Simulation summary

MoTaS₂Se₂ [P6̄m2], -0.8% biaxial strain parallel to (0001) by rev-vdW-DF2 → average volume per atom 20 A^3/atom
Hf4AuC2As [P-6m2] by PET-OMat-S (machine-learned potential) → average volume per atom 16 A^3/atom
Fe₅Pt₆Co [Cmmm] by DFT-PBEsol → average volume per atom 13 A^3/atom
HfZr2Ni4Ge4 [Immm] by PET-OMat-S (machine-learned potential) → average volume per atom 15 A^3/atom
C7H9NO2S [P1] by r2SCAN+rVV10 → average volume per atom 9 A^3/atom; vs lab value: volume 10.14 Å³/atom (295 K, diffraction)
Na₂Pd₃O₄ [Immm] by DFT (LDA) → average volume per atom 12 A^3/atom
CoPt₅Zn₄ [P4/mmm], -0.5% biaxial strain parallel to (001) by DFT (r2SCAN) → average volume per atom 14 A^3/atom
tin(IV) oxide [I4̄2d] by Hartree-Fock → average volume per atom 26 A^3/atom; vs lab value: SnO2 (P42/mnm): volume 11.91 Å³/atom (diffraction)
InAl3As4 [Fmmm] by DFT-PBEsol → average volume per atom 19 A^3/atom
Al6N3As2Sb [Cm] by DFT-PBEsol → average volume per atom 16 A^3/atom
Pt₄SiGe₃ [Pm], +2% biaxial strain parallel to (100) by MACE-MPA-0 (machine-learned potential) → average volume per atom 17 A^3/atom
Pd4NiAgIn6 [I4/mmm] by DFT-PBEsol → average volume per atom 17 A^3/atom
BaCu3O4 [Cmmm], +2.25% uniaxial strain along [001] by DFT (r2SCAN) → average volume per atom 15 A^3/atom; vs lab value: unstrained BaCu3O4 (Cmmm): volume 14.80 Å³/atom (diffraction)
NbCr₆Ge₆ [P6/mmm] by DFT (r2SCAN) → average volume per atom 14 A^3/atom
Hg₂SnSiAs₄ [I4̄2m] by DFT (r2SCAN) → average volume per atom 26 A^3/atom
Nb₅CrN₆ [C2/m] by hybrid DFT (HSE06) (remark: not the ground state) → average volume per atom 10 A^3/atom
AgScInAl [Pmmm] by AM05 → average volume per atom 19 A^3/atom
Sc₃CAs [Cmcm] by PET-OMat-S (machine-learned potential) → average volume per atom 17 A^3/atom
hexagonal zinc telluride [P6₃mc], ε_[112̄0] = +2%, uniaxial by hybrid DFT (HSE06) → average volume per atom 29 A^3/atom; vs lab value: unstrained ZnTe (P63mc): volume 27.59 Å³/atom (diffraction)
MgCu₅S₅Se [P3m1], -1.5% biaxial strain parallel to (0001) by DFT-PBEsol → average volume per atom 18 A^3/atom
SrZnBiF [P4/nmm], +1% biaxial strain parallel to (001) by r2SCAN+SOC → average volume per atom 23 A^3/atom
Ag₉Cu [Pmmm] by GFN1-xTB (tight binding) → average volume per atom 18 A^3/atom
HfW4Se5Te5 [P3m1] by rev-vdW-DF2 → average volume per atom 24 A^3/atom
Zr2Co2Li [Immm] by DFT (r2SCAN) → average volume per atom 16 A^3/atom